Computed values

Q: What does r2SCAN give for ordered Mg1.5Zn0.5Au [No. 65] (under uniaxial strain of -1% in the [010] direction)?
A: The atomic volume is 17.2 Å³/atom.

Q: What does WC give for intermetallic SrY4Ag5 [No. 123]?
A: The atomic volume is 23.9 Å³/atom.

Task: estimate the WC result for Ba3InO (barium indium oxide) [No. 221].
Answer: atomic volume 31.9 Å³/atom

Q: What does r2SCAN give for Rb2TiWN4 (rubidium titanium tungsten nitride) [No. 82] ((001)-plane biaxial strain: +2%)?
A: The atomic volume is 19.0 Å³/atom.

Task: estimate the PBEsol result for cubic diamond (C).
Answer: atomic volume 5.6 Å³/atom
As measured, it has a volume of 5.67 Å³/atom (283 K, diffraction).

Task: estimate the PBEsol result for RbYBiH [R3m].
Answer: atomic volume 36.1 Å³/atom

Task: estimate the SevenNet-0 (machine-learned potential) result for ordered Zr0.8Ti0.2S [No. 12].
Answer: atomic volume 19.2 Å³/atom

Q: What does PBEsol give for AcRuCoO6 (actinium ruthenium cobalt oxide) [No. 149]?
A: The atomic volume is 12.8 Å³/atom.

Task: estimate the HSE06 result for Ca2SnO4 (calcium tin oxide) [No. 55] ((100)-plane biaxial strain: +1%).
Answer: atomic volume 13.3 Å³/atom
Measurements on unstrained Ca2SnO4 (Pbam) find a volume of 13.02 Å³/atom (diffraction).

Task: estimate the PBEsol result for LiYbMn2P2 (lithium ytterbium manganese phosphide) [No. 164] (remark: not the ground state; doubtful).
Answer: atomic volume 13.3 Å³/atom

Task: estimate the r²SCAN+D3(BJ) result for ZnS2C2Se6F6 [No. 148] (at 8 GPa).
Answer: atomic volume 15.5 Å³/atom

Q: What does r2SCAN give for intermetallic MgSc2Fe [No. 123] ((001)-plane biaxial strain: -2%)?
A: The atomic volume is 18.9 Å³/atom.